Calculated properties

FePtPaO6 (space group P-31c); r²SCAN+SOC; MCA constant: -0.24 MJ/m³; magnetic anisotropy energy (MAE): -0.16 meV per magnetic atom
Ca4IrAu (space group C2/c), 197Au Mössbauer spectrum; DFT (r2SCAN); QS(Au): 1.07 mm/s; EFG tensor eigenvalue Vzz for Au: 9.75 ×10²¹ V/m²; EFG asymmetry (Au): 0.49
Cs2NiI4 (space group P4/mmm); r²SCAN+U+rVV10; calculated energy gap: 1.38 eV
Pd2Ag9Au (space group P-1), 197Au Mössbauer spectrum; DFT (r2SCAN); QS(Au): -0.77 mm/s; EFG tensor eigenvalue Vzz for Au: -7.17 ×10²¹ V/m²; EFG asymmetry (Au): 0.20
HfFeIrAl (space group F-43m), holes; HSE06+SOC; thermopower S with 1e+18 carriers/cm³ at 900 K: 596 μV K⁻¹; thermopower S with 1e+19 carriers/cm³ at 900 K: 401 μV K⁻¹; thermopower S with 1e+20 carriers/cm³ at 900 K: 215 μV K⁻¹; thermopower S with 1e+21 carriers/cm³ at 900 K: 101 μV K⁻¹
Ba2LaSbO6 (space group R-3), La vacancy; r²SCAN with HSE06 band edges; (3+/2+) charge transition level above the VBM: 0.66 eV; (3+/2+) charge transition level below the CBM: 5.20 eV; (2+/0) charge transition level above the VBM: 1.18 eV; (2+/0) charge transition level below the CBM: 4.68 eV
Cu3VS4 (100) [P-43m] with an YRh2 (100) [Fd-3m] overlayer; r²SCAN+rVV10 (remark: this method failed a lab check: work of separation); work of interfacial separation: 1.86 J m⁻²
V12CrAl3 (space group Pmmm); DFT (r2SCAN); mean Cr spin moment together with the spin it induces in its surroundings: 1.73 μB
BaAgAuGeSe4 (space group C2), 197Au Mössbauer spectrum; r²SCAN+rVV10; QS(Au): -3.81 mm/s; EFG tensor eigenvalue Vzz for Au: -35.8 ×10²¹ V/m²; EFG asymmetry (Au): 0.15
ScRh3C (space group Pm-3m); r²SCAN+SOC (remark: The undoped crystal's own electrons and holes change the coefficient by 10 μV/K or more up to 10²¹ per cm³ at 300 K, up to 10²¹ at 600 K and up to 10²¹ at 900 K, and the second set's often at heavier doping and lower temperature too. Those values, of which some even have their sign reversed, hang on the overlap, and on giving electrons and holes the same relaxation time. r2SCAN can close a real gap. HSE06 gives these bands no gap); undoped Seebeck coefficient at 300 K in the density-of-states scattering model: 65 μV K⁻¹; undoped Seebeck coefficient at 600 K in the density-of-states scattering model: 22 μV K⁻¹; undoped Seebeck coefficient at 900 K in the density-of-states scattering model: 2 μV K⁻¹
Rb2Np3IrO12 (space group P1), 193Ir Mössbauer spectrum; DFT (r2SCAN); QS(Ir): -3.65 mm/s; EFG tensor eigenvalue Vzz for Ir: -22.9 ×10²¹ V/m²; EFG asymmetry (Ir): 0.45
27R-SiC (space group R3m), conduction-band electrons; r²SCAN+SOC; maximum S²σ/τ at 300 K: 8.1 ×10¹⁰ W/(m K² s); maximum S²σ/τ at 600 K: 18 ×10¹⁰ W/(m K² s); maximum S²σ/τ at 900 K: 39 ×10¹⁰ W/(m K² s)
Co3TeO8 (space group C2/m); hybrid DFT (HSE06); calculated energy gap: 2.13 eV
NbCoCuAl (space group F-43m); DFT (r2SCAN); mean spins by Hirshfeld partitioning (Co): 1.01 μB
ZrNBr (space group R-3m), O on N's site, in the growth that favours it most; r²SCAN+rVV10 with HSE06 band edges (remark: further charges may be stable); midgap formation energy: -1.04 eV
tetragonal double perovskite Ba2YTaO6, Y_Ba defect, under the most favorable growth conditions for the defect; r²SCAN with HSE06 band edges (remark: further charges may be stable); midgap formation energy: 0.17 eV
Pb2Bi2Se5 (space group P-3m1); HSE06+SOC; Seebeck coefficient at zero doping and T = 600 K: -8 μV K⁻¹; Seebeck coefficient at zero doping and T = 900 K: 38 μV K⁻¹
LiCa4B3N6 (space group Im-3m), at 300 K; DFT (r2SCAN); heat-carrier mean free path (median): 11 nm
CrCo2Zn2 (space group I4/mmm); r²SCAN+SOC; m_orb(Cr) for M ∥ c: 0.003 μB; orbital magnetic moment of chromium with spins along the a axis: -0.003 μB
BaSrAgAu (space group Amm2); DFT (r2SCAN); EFG tensor eigenvalue Vzz for Au: -12.9 ×10²¹ V/m²; EFG asymmetry (Au): 0.01
Cs3Cu2CdBr9 (space group P-3m1); hybrid DFT (HSE06); highest Cu on-site moment magnitude within atom-centered spheres: 0.53 μB; highest Br on-site moment magnitude within atom-centered spheres: 0.10 μB
Fe2Rh5Ir (space group I4/mmm); DFT (r2SCAN); EFG tensor eigenvalue Vzz for Ir: -2.34 ×10²¹ V/m²; EFG asymmetry (Ir): 0.64; modulus of the iridium nuclear quadrupole coupling e²Qq/h: 46.2 MHz; highest zero-field quadrupole resonance frequency of the Ir nuclei: 24.6 MHz
ordered Sr0.5Ca1.5Ge (space group Pmc21), B_Ge defect, 2a position with (x, y, z) = (0, 0.36, 0.76); hybrid DFT (HSE06); (1+/0) charge transition level above the VBM: 0.04 eV; (1+/0) charge transition level below the CBM: 0.78 eV; (0/1−) charge transition level above the VBM: 0.46 eV; (0/1−) charge transition level below the CBM: 0.36 eV
moganite (SiO2) (space group C2/c), Cu_i defect; hybrid DFT (HSE06); (1+/1−) charge transition level below the CBM: 1.71 eV
MgPtTeO6 (space group P-31c); DFT (r2SCAN); electron polaron effective mass: 2.1 m_0
Sc2CrAl3 (space group P63/mmc); r²SCAN+SOC; m_orb(Sc) for M ∥ c: 0.001 μB; m_orb(Cr) for M ∥ c: -0.014 μB; orbital magnetic moment of scandium with spins along the a axis: 0.002 μB; orbital magnetic moment of chromium with spins along the a axis: -0.011 μB
Ti3O3N2 (space group Cm), interstitial Ti, in equilibrium with the phases into which the crystal would decompose; r²SCAN with HSE06 band edges; midgap formation energy: -0.93 eV
CuPS3 (space group R-3); hybrid DFT (HSE06); calculated energy gap: 0.49 eV [experiment: CuPS3 (P42/mnm): band gap = 2.2 eV (298 K, UV-vis diffuse reflectance)]
CuC2N3 (space group Cmcm); GW (G0W0 from r²SCAN); calculated min. direct gap: 4.18 eV; calculated E_gap with SO coupling: 4.08 eV; calculated direct gap Eg,dir with spin-orbit coupling included: 4.15 eV
Nb2Fe3Pt4 (space group C2/m); r²SCAN+SOC; Nb orbital magnetic moment (spin quantization axis along [0.56 0 1]): -0.014 μB; Nb orbital moment for magnetization along the b axis: -0.011 μB
Tl2HgZnCl6 (space group C2/m); r²SCAN+rVV10; EFG tensor eigenvalue Vzz for Hg: -33.7 ×10²¹ V/m²; EFG asymmetry (Hg): 0.22; modulus of the mercury nuclear quadrupole coupling e²Qq/h: 315 MHz; highest zero-field quadrupole resonance frequency of the Hg nuclei: 159 MHz
tetragonal scheelite LuNbO4, F_O defect, under the most favorable growth conditions for the defect; r²SCAN with HSE06 band edges (remark: further charges may be stable); midgap formation energy: -0.51 eV